Calculations on Ti3Cr3SiP2 (P-62m) with r2SCAN yield a volume per atom of 13.7 Å3/atom. Calculations on NaNbO3 (R32) with r2SCAN yield a volume per atom of 12.6 Å3/atom. In experiments on NaNbO3 (Pbcm), the volume is 11.89 Å³/atom (diffraction). With r2SCAN, we obtain for MnFeSc2O6 (P21/c) a volume per atom of 10.2 Å3/atom. Calculations on LiLuSiSe4 (Pmn21) with HSE06 yield a calculated minimum direct band gap of 1.88 eV. Calculations on Cs2Mg3SnSb4 (P42/mcm) with PBE yield a ρ of 4.31 g/cc, an E_compound − E_competing phases of -31 meV per atom and a cohesion energy of 2.44 eV/atom. Calculations on La4In2O9 (C2/m) with r2SCAN yield a magnetic moment per atom of 0.00 μ_B/atom. Calculations on Cs3GeF7 (P4/mbm) with r2SCAN yield a magnetic moment per atom of 0.00 μ_B/atom. Calculations on ThAl3 (I4/mmm) with r2SCAN yield a magnetic moment per atom of 0.00 μ_B/atom. With r2SCAN, we obtain for Mn3As2 (P-4m2) a magnetic moment per atom of 0.00 μ_B/atom. Experimentally, Mn3As2 (C2/m) has a saturation moment per atom of 0.1938 μB (magnetometry). Calculations on CsAgCdTe2 (I-4m2) with HSE06 yield a calculated minimum direct band gap of 1.86 eV. Calculations on YMgNi2Ga2 (P6/mmm) with r2SCAN yield a ρ of 6.23 g/cc, an E_compound − E_competing phases of 61 meV per atom, a cohesion energy of 3.95 eV/atom and a density of states at the Fermi level of 0.59 per eV per atom. With DD-r2SCANH with spin-orbit coupling, we obtain for B5SeS4 (R-3m) a calculated E_gap of 3.12 eV.